LDA run on ThOTe (P4/nmm) finished: ΔHf = -2.84 eV/atom
r²SCAN+rVV10 run on orthorhombic CsPbBr3 (#62) finished: optical dielectric constant = 4.11
vdW-DF2 run on Cs2 F6 Hf1 (#164) finished: a-axis lattice constant = 6.508 Å, c-axis lattice parameter = 5.066 Å; vs experiment: a = 6.39, c = 5 Å (diffraction)
rev-vdW-DF2 run on Zn4Si2O7(OH)2·H2O (Imm2) finished: theoretical band gap = 3.18 eV
HSE06 run on Cu2 O5 S2 Sc2 Sr3 (#139), geometry optimized with r2SCAN finished: theoretical direct band gap = 3.10 eV; vs experiment: band gap = 3.14 eV (undoped)
revTPSS run on kamiokite (Fe2Mo3O8) finished: ΔHf = -1.62 eV/atom
optB86b-vdW run on hydroxyl topaz (Al2SiO4(OH)2) (#62) finished: polycrystalline shear modulus G = 103 GPa, isotropic Young's modulus = 253 GPa, orientation-averaged Poisson's ratio = 0.229, elastic stiffness c11 = 330 GPa, elastic stiffness c12 = 77.7 GPa, elastic stiffness c13 = 121 GPa
RPBE run on Ni3(BO3)2 (Pnnm) finished: volume = 9.6 A^3/atom; vs experiment: volume = 9.07 Å³/atom (diffraction)
optB86b-vdW run on antifluorite Be2B (Fm-3m) finished: polycrystalline shear modulus G = 113 GPa, isotropic Young's modulus = 270 GPa, orientation-averaged Poisson's ratio = 0.193, elastic stiffness c11 = 262 GPa, elastic stiffness c12 = 89.0 GPa, elastic stiffness c13 = 89.0 GPa; vs experiment: shear modulus = 123 GPa (ceramic, ultrasonic velocity)
HSE06+D3 run on kyawthuite (BiSbO4) (#15) finished: ΔHf = -1.43 eV/atom
LAK run on B3 Ca4 La1 O10 (#8) finished: elastic stiffness c33 = 163 GPa, elastic stiffness c44 = 33.9 GPa, elastic stiffness c66 = 51.5 GPa
rev-vdW-DF2 run on ZnSO4·7H2O (#19) finished: volume = 8.8 A^3/atom